Simulation summary

Calculations on stannite HgCu$_{2}$SiTe$_{4}$ (+1.5% strain along [110], no Poisson relaxation) with PBE (remark: doubtful) yield a stress along the uniaxial loading direction (positive for tension) of 1.059 GPa.

With LDA, we obtain for AgBiO2 (space group R-3m) a volume of 18 Å³/atom.

Calculations on SrMnBi2 (space group I-4m2) (+0.75% uniaxial strain along [110]) with MACE-MPA-0 (machine-learned potential) yield a volume of 31 Å³/atom. Measurements on unstrained SrMnBi2 (I4/mmm) find a volume of 30.32 Å³/atom (diffraction).

With MACE-MPA-0 (machine-learned potential), we obtain for Mg3GaAlO6 (space group R3m) a volume of 11 Å³/atom.

Calculations on cubic SnCs$_{4}$S$_{4}$ (space group P$\bar{4}$3m) with mBJ yield a calculated smallest direct gap of 3.449 eV.

Calculations on C15 MgZn2 (space group Fd-3m) with r²SCAN yield an a-axis length of 7.272 Å, a crystallographic density D$_{x}$ of 5.357 g/cc, a mean nearest-neighbour (NN) spacing of 2.719 Å, a shortest Zn–neighbor distance in the first coordination shell of 2.571 Å and a largest Zn–ligand distance in the first coordination shell of 2.571 Å. As measured, MgZn2 (η', distorted Ni2In (B8_2) type, P21/m) has a density of 4.34 g/cm³ (density from lattice constants, precipitate in Al-Zn-Mg alloy, electron diffraction).

Calculations on Cu4EuP12 (space group Im-3, No. 204) with PBE+U yield a ΔH$_{f}$ of -0.1 eV atom⁻¹.

Calculations on CuZr2 (space group I4/mmm) with PBEsol yield a N(E) within ~0.2 eV of E$_{F}$ of 0.595 states/eV per atom and an avg. Fermi velocity v$_{F}$ of 4.150 10⁵ m/s.